DFT results

We ran r²SCAN on Ce<sub>2</sub>HfO<sub>6</sub> (P-3m1) (-3% strain along [0001], no Poisson relaxation) and found that its hole mass (harmonic mean over directions) is 1.728 m_e, its energy relative to the unstrained cell is 12.07 meV/atom and its uniaxial stress, positive in tension is -9.915 GPa. When Tl4AsP3S8Se8 (C2) is calculated with r²SCAN, the calculated band gap is 1.20 eV. When Ge<sub>2</sub>Bi<sub>2</sub>S<sub>5</sub> (P-3m1) ((0001) biaxial strain, ε<sub>∥</sub> = +2.4%, ε<sub>⊥</sub> = 0) is calculated with LDA, the energy relative to the unstrained cell is 10.09 meV/atom and the mean in-plane stress, positive in tension is 3.065 GPa. When NaNbS2 (P63/mmc) is measured, the volume is 17.81 Å³/atom (diffraction). We ran PET-OMat-S (machine-learned potential) on NaNbS<sub>2</sub> (P-6m2) and found that its volume is 18.3 Å³/atom. We ran GAM on MAX-phase Ta<sub>2</sub>GaC (biaxially strained by -1% in the (0001) plane) and found that its density of states within about 0.2 eV of the Fermi level is 0.335 states/eV per atom, its energy relative to the unstrained cell is 3.736 meV/atom and its mean in-plane stress, positive in tension is -4.091 GPa. We ran vdW-DF-cx+SOC on PuAl<sub>3</sub> (Pm-3m) (biaxially strained by +4.5% in the (001) plane) and found that its net magnetic moment is 0.00 μB/atom. When NbO (Pm-3m) is measured, the volume is 12.44 Å³/atom (diffraction). We ran r²SCAN on NbO (P-6m2) and found that its volume is 11.1 Å³/atom. As measured, C30H18 (P21/c) at ambient pressure has a volume of 9.30 Å³/atom (100 K, diffraction). We ran PET-OMAD-S+D3(BJ) (machine-learned potential) on C30H18 (P21/c) (at 2 GPa) and found that its volume is 7.9 Å³/atom. We ran HSE06 on TaMnPd<sub>6</sub> (P4/mmm) (at 10 GPa) and found that its density of states within about 0.2 eV of the Fermi level is 0.191 states/eV per atom, its spin polarisation near the Fermi level is 18.01 %, its shear modulus (Hill average) is 105.1 GPa, its Young's modulus (Hill average) is 273.8 GPa, its elastic constant C11 is 337.7 GPa and its elastic constant C12 is 176.4 GPa. We ran r²SCAN on Sr2YO3 (P-3m1) (P-3m1 order with 33% unlike pairs) and found that its volume is 15.8 Å³/atom. When Sc<sub>3</sub>ZnN (Cmcm) is calculated with HSE06, the density of states within about 0.2 eV of the Fermi level is 0.564 states/eV per atom. When Cu<sub>3</sub>IrIn<sub>8</sub> (Pm-3m) (at 1.5 GPa) is calculated with HSE06 (remark: doubtful), the density of states within about 0.4 eV of the Fermi level is 0.353 states/eV per atom. When ordered AlAs<sub>0.4</sub>Sb<sub>0.6</sub> (R-3m) is calculated with HSE06 (remark: doubtful: it includes the strain energy of another functional's geometry), the formation energy is -0.10 eV/atom. We ran PBEsol on RbMg4Sb3 (P4/mmm) and found that its mean electron effective mass is 0.36 m_e. Experimentally, unstrained SiC (3C, F-43m) has a smallest direct gap of 6.0 eV (298 K). We ran SCAN0 on SiC (P3m1) (+0.75% shear strain between [11-20] and [0001]) and found that its calculated smallest direct gap is 4.898 eV and its median energy of the optical transitions is 9.720 eV. We ran PBEsol on MnB<sub>4</sub> (Immm) (biaxially strained by -2.4% in the (100) plane) and found that its calculated band gap is 0.00 eV.